{"formula": "YTaN2 (yttrium tantalum nitride)", "sg": "R-3m, #166", "case": "(10-10) face, d_slab = 4.6 Å", "xc": "N12", "remark": "doubtful: it includes the strain energy of another functional's geometry", "surface energy per unit area [J/m2]": 2.24}
{"formula": "Sc4Ge2N", "sg": "I4/mmm, #139", "xc": "r2SCAN", "lattice constant a [angstrom]": 4.240, "lattice constant c [angstrom]": 14.23}
{"formula": "Ba2H3I", "sg": "P-3m1, #164", "case": "(11-20) face, d_slab = 6.7 Å", "xc": "PBEsol", "E_vac − E_CBM [eV]": 1.27}
{"formula": "RuPbTeO6", "sg": "P312, #149", "case": "(11-20) face, d_slab = 5.3 Å", "xc": "HSE03", "calculated min. direct gap [eV]": 1.308, "largest local magnetic moment (spin contribution) [Bohr magnetons]": 0.000}
{"formula": "hexagonal Ti5Si3", "case": "C-on-Si substitution, 16.7% C doping", "xc": "r2SCAN", "N(E) within ~0.4 eV of EF [states/eV per atom]": 0.641}
{"formula": "Ru-Rh-Ni compound Ru7Rh2Ni", "sg": "P3m1, #156", "case": "Co-on-Ru substitution (site 5 of 7), 3.57% Co doping", "xc": "optB86b-vdW", "N(E) within ~0.4 eV of EF [states/eV per atom]": 1.058}
{"formula": "Hf2Nb2TiC5 (hafnium niobium titanium carbide)", "sg": "R3m, #160", "case": "W-on-Ti substitution, site fraction 1/4", "xc": "PBEsol", "energy of substitution [eV]": 1.45}
{"formula": "A15 W", "case": "substitutional In (12-fold site), site fraction 1/32", "xc": "MACE-MPA-0 (machine-learned potential)", "energy of substitution [eV]": 1.31}
{"formula": "BaCuSi (barium copper silicide)", "sg": "P213, #198", "case": "(001) face, d_slab = 13.1 Å", "xc": "OFR2", "remark": "doubtful: it includes the strain energy of another functional's geometry", "surface energy per unit area [J/m2]": 0.81}
{"formula": "Ca2CdAsBi", "sg": "Cmc21", "case": "(110) surface, 8.6 Å film", "xc": "HISS", "calculated min. direct gap [eV]": 0.900}
{"formula": "Co-Pt-Ni compound CoPt3Ni3", "sg": "R3m, #160", "case": "(11-20) face, d_slab = 6.6 Å", "xc": "GAM", "total magnetic moment per atom [Bohr magnetons per atom]": 0.80}
{"formula": "Ca-Au-Bi compound Ca2Au3Bi", "sg": "P6/mmm, #191", "case": "Zr-on-Ca substitution (next to 12 Au and 2 Ca), site fraction 1/12", "xc": "r2SCAN", "remark": "doubtful", "N(E) within ~0.4 eV of EF [states/eV per atom]": 0.330}
{"formula": "Ga3PAsSb", "sg": "Pm, #6", "case": "Sn-on-Ga substitution (site 6 of 6), site fraction 1/12", "xc": "HSE06", "calculated max. energy gap near EF [eV]": 0.462, "calculated E_gap (HOMO-LUMO) [eV]": 0.000}
{"formula": "Ni-Cu-Au-Al compound Ni4CuAuAl10", "sg": "C2, #5", "xc": "LDA", "N(E) within ~0.4 eV of EF [states/eV per atom]": 0.314}
{"formula": "CePd2Si2", "sg": "I4/mmm", "case": "(100) surface, 6.2 Å film", "xc": "r2SCAN", "remark": "doubtful", "workfunction [eV]": 3.94}
{"formula": "MgY2HfO6 (magnesium yttrium hafnium oxide)", "sg": "R3, #146", "case": "P-on-O substitution (site 1 of 2), site fraction 1/24", "xc": "DD-RSH-CAM", "calculated E_gap (HOMO-LUMO) [eV]": 3.091, "net magnetic moment of the simulation cell (spin only) [Bohr magnetons]": 1, "largest local magnetic moment (spin contribution) [Bohr magnetons]": 0.420}
{"formula": "Ba-Rh compound Ba3Rh", "sg": "Cmcm, #63", "case": "(110) face, d_slab = 12.2 Å", "xc": "SOGGA", "calculated band gap Eg [eV]": 0.00}
{"formula": "1T-PdSe2", "case": "(11-20) face, d_slab = 3.8 Å", "lab value": "bulk PdSe2 (layered pentagonal, Pbca): band gap = 0.5 eV (optical transmission and reflection)", "xc": "HISS", "remark": "doubtful", "calculated band gap Eg [eV]": 0.28}
{"formula": "Fe-Pt-Ni compound Fe2PtNi4", "sg": "Cm, #8", "xc": "PET-OMat-S (machine-learned potential)", "volume per atom [Å³ per atom]": 11.9}
{"formula": "Fe2SrPAs", "sg": "I4mm, #107", "case": "Sn-on-As substitution, site fraction 1/5", "xc": "PBEsol", "N(E) within ~0.4 eV of EF [states/eV per atom]": 0.672}
{"formula": "Zr-Mn-Pt compound ZrMnPt2", "sg": "I-4m2, #119", "case": "(100) face, d_slab = 5.9 Å", "xc": "HSE06", "calculated band gap Eg [eV]": 0.00}
{"formula": "Hf-Pd-Cu compound HfPd5Cu2", "sg": "C2/m, #12", "case": "neutral Pd on the Cu site, supercell size: 32 atoms, reference: pure elements", "xc": "HSE06", "remark": "doubtful: it includes the strain energy of another functional's geometry", "ΔEf [eV]": 0.27}
{"formula": "AgCuSb", "sg": "P4/nmm", "xc": "PBEsol", "bulk modulus K [GPa]": 95}
{"formula": "Ga2In5As2Sb5", "sg": "R3m, #160", "xc": "r2SCAN", "N(E) within ~0.4 eV of EF [states/eV per atom]": 0.052}
{"formula": "Ca2AlNbO6", "sg": "P21/c", "case": "(010) surface, 10.8 Å film", "xc": "PBEsol", "surface energy per unit area [J/m2]": 1.45}
{"formula": "Hg-Mo-Ni-Ir compound Hg2Mo2NiIr3", "sg": "I4mm, #107", "xc": "r2SCAN", "bulk modulus K [GPa]": 210}
{"formula": "FeAlGe (iron aluminum germanide)", "sg": "P42/mmc, #131", "xc": "HSE06", "N(E) within ~0.4 eV of EF [states/eV per atom]": 0.378, "Voigt–Reuss–Hill shear modulus [GPa]": 88.50, "E_VRH [GPa]": 223.9, "stiffness matrix element C11 [GPa]": 325.8, "stiffness matrix element C12 [GPa]": 42.30, "stiffness matrix element C13 [GPa]": 79.22}
{"formula": "Ca-Al compound Ca2Al3", "sg": "Fdd2, #43", "xc": "PBEsol", "formation energy from the elements [eV per atom]": -0.25}
{"formula": "Ba3SiO5", "sg": "P-43m, #215", "case": "Bi-on-Si substitution, site fraction 1/4", "xc": "AM05", "remark": "doubtful: it includes the strain energy of another functional's geometry", "energy of substitution [eV]": 7.72}
{"formula": "Heusler FeCo2Ge", "sg": "Fm-3m", "xc": "PBEsol", "remark": "doubtful", "spin polarization P close to the Fermi level [%]": -66.44}
{"formula": "Ba-Rh-Zn compound BaRh2Zn", "sg": "R-3m, #166", "case": "(11-20) face, d_slab = 8.8 Å", "xc": "LDA", "remark": "doubtful: it includes the strain energy of another functional's geometry", "surface energy per unit area [J/m2]": 1.31}
{"formula": "Bi4Si3O12", "sg": "I-43d", "case": "Ir substituting for Si, 1 in 6", "xc": "LMBJ", "net magnetic moment of the simulation cell (spin only) [Bohr magnetons]": 3, "largest local magnetic moment (spin contribution) [Bohr magnetons]": 1.925}